DFT results

| Formula | Symmetry | Case | Method | Remark | Result | expt. |
|---|---|---|---|---|---|---|
| Rh₃CaGe₂(010) | Imma | - | r2SCAN meta-GGA | - | surface energy per unit area 1.65 J m⁻² | - |
| CdLi₂Se₂(114) | P4₂/nmc | - | r2SCAN+rVV10 | - | surface energy per unit area 0.48 J m⁻² | - |
| TiLiSiN₃ | Cc | - | r2SCAN meta-GGA | - | ρ_calc 3.17 g/cm3; energy above the lowest-energy combination of other phases 107 meV atom⁻¹; E_coh per atom 5.58 eV atom⁻¹ | - |
| Sn₂ZnCo₃ | P6̄m2 | - | r2SCAN meta-GGA | - | maximum local magnetic moment 1.55 Bohr magnetons; magnetization 0.00 T; absolute spin polarisation at the Fermi level 0.00 %; E(lowest non-FM order) − E(FM) -17.3 meV per magnetic atom | - |
| AlZn₂Ir₂ | I4/mmm | - | r2SCAN meta-GGA | - | formation energy from the elements -0.57 eV atom⁻¹ | - |
| AgPSF₂ | P2₁/c | - | r2SCAN meta-GGA | - | V/N 18.1 Å3/atom | - |
| perovskite CrMn₂SbO₆ | - | - | r2SCAN+U | - | V/N 10.6 Å3/atom | volume = 10.63 Å³/atom (300 K, diffraction) |
| Li2SiSe2S | Cmc21 | (100) surface | r2SCAN meta-GGA | - | IP 5.79 eV | - |
| CaCu3Al2 | Pnma | - | r2SCAN meta-GGA | - | magnetization M 0.00 μB/atom | - |
| Mg4NiO5 | Fdd2 | ion: O, by: vacancy, directions: 1 | r2SCAN+U (on a learned potential's structures, which DFT didn't relax again where its forces were small, with any size correction from that potential's own relaxations) | here with no correction for the supercell's size | activation energy for oxygen migration by the vacancy mechanism along the most favourable path 0.53 eV | - |
| Pd₃As | P4₂/n | - | HSE06 hybrid DFT | - | magnetization M 0.00 μB/atom | - |
| MnP-type MoAs(011) | - | - | r2SCAN meta-GGA | - | workfunction 4.83 eV | - |